Calculated properties

We ran GGA-PBE on YSiGeNbS8 (I-4m2, #119) and found that its computed minimum direct energy gap is 0.715 eV. We ran PBE+rVV10L on cubic SrTiO3 (Pm-3m, #221) and found that its computed minimum direct energy gap is 2.132 eV. Measurements on it find a smallest direct gap of 3.75 eV (perovskite, ellipsometry).